Computed values

At the G₀W₀@r²SCAN level, WHfO5 (P-1) (start: r²SCAN) shows a least direct gap by G0W0 from r2SCAN of 4.92 eV and an excess of the least direct gap over the band gap by G0W0 from r2SCAN of 0.16 eV.
At the G₀W₀@r²SCAN level, SiP (silicon phosphide) (P63/mmc) (start: r²SCAN) shows a least direct gap by G0W0 from r2SCAN of 2.51 eV and an excess of the least direct gap over the band gap by G0W0 from r2SCAN of 1.35 eV. Measurements on SiP (Cmc21) find a band gap of 1.71 eV.
At the G₀W₀@r²SCAN level, Au2BaO4 (I41/a) (start: r²SCAN) shows a least direct gap by G0W0 from r2SCAN of 3.18 eV and an excess of the least direct gap over the band gap by G0W0 from r2SCAN of 0.03 eV.
According to G₀W₀@r²SCAN, NdNbO4 (P2/c) (start: r²SCAN) (remark: 4f levels left out) has a least direct gap by G0W0 from r2SCAN of 5.84 eV and an excess of the least direct gap over the band gap by G0W0 from r2SCAN of 0.39 eV.
At the G₀W₀@r²SCAN level, KGeO(PO4) (potassium germanyl phosphate) (Pna21) shows a least direct gap by G0W0 from r2SCAN of 6.96 eV and an excess of the least direct gap over the band gap by G0W0 from r2SCAN of 0.00 eV.
According to G₀W₀@r²SCAN, gamma-magnesium orthogermanate has a least direct gap by G0W0 from r2SCAN of 6.57 eV and an excess of the least direct gap over the band gap by G0W0 from r2SCAN of 0.00 eV. In the lab, Mg2GeO4 (spinel, Fd-3m) shows an optical gap of 5.1 eV (film, spectroscopic ellipsometry).
According to G₀W₀@r²SCAN, HfMgN2 (R-3m) (start: r²SCAN) has a least direct gap by G0W0 from r2SCAN of 3.57 eV and an excess of the least direct gap over the band gap by G0W0 from r2SCAN of 1.23 eV.
According to G₀W₀@r²SCAN, LaKTe2 (R-3m) (start: r²SCAN) has a least direct gap by G0W0 from r2SCAN of 3.41 eV and an excess of the least direct gap over the band gap by G0W0 from r2SCAN of 0.66 eV.
According to G₀W₀@r²SCAN, Nd2Zr3O9 (P-1) (start: r²SCAN) (remark: 4f levels left out) has a least direct gap by G0W0 from r2SCAN of 5.79 eV and an excess of the least direct gap over the band gap by G0W0 from r2SCAN of 0.16 eV.
At the G₀W₀@r²SCAN level, Ga2ZnGeP4 (I-4) (start: r²SCAN) shows a least direct gap by G0W0 from r2SCAN of 1.98 eV and an excess of the least direct gap over the band gap by G0W0 from r2SCAN of 0.19 eV.
At the G₀W₀@r²SCAN level, NaAlTe2 (I4/mcm) shows a least direct gap by G0W0 from r2SCAN of 2.68 eV and an excess of the least direct gap over the band gap by G0W0 from r2SCAN of 0.04 eV.
At the G₀W₀@r²SCAN level, BaMg2Bi2 (P-3m1) (start: r²SCAN) shows a least direct gap by G0W0 from r2SCAN of 1.36 eV and an excess of the least direct gap over the band gap by G0W0 from r2SCAN of 0.00 eV.
At the G₀W₀@r²SCAN level, calcium-ferrite-type CaGa2O4 (Pnma) shows a least direct gap by G0W0 from r2SCAN of 5.83 eV and an excess of the least direct gap over the band gap by G0W0 from r2SCAN of 0.14 eV.
According to G₀W₀@r²SCAN, defect chalcopyrite cadmium gallium telluride (start: r²SCAN) has a least direct gap by G0W0 from r2SCAN of 2.28 eV and an excess of the least direct gap over the band gap by G0W0 from r2SCAN of 0.00 eV.
At the G₀W₀@r²SCAN level, rock-salt barium selenide (Fm-3m) (start: r²SCAN) shows a least direct gap by G0W0 from r2SCAN of 3.80 eV and an excess of the least direct gap over the band gap by G0W0 from r2SCAN of 0.22 eV. Experimentally, it has a smallest direct gap of 3.66 eV (NaCl type, single crystal, 2 K, direct gap at X point).
At the G₀W₀@r²SCAN level, BaC2O5 (barium pyrocarbonate) (Pc) (start: r²SCAN) shows a least direct gap by G0W0 from r2SCAN of 9.18 eV and an excess of the least direct gap over the band gap by G0W0 from r2SCAN of 0.03 eV.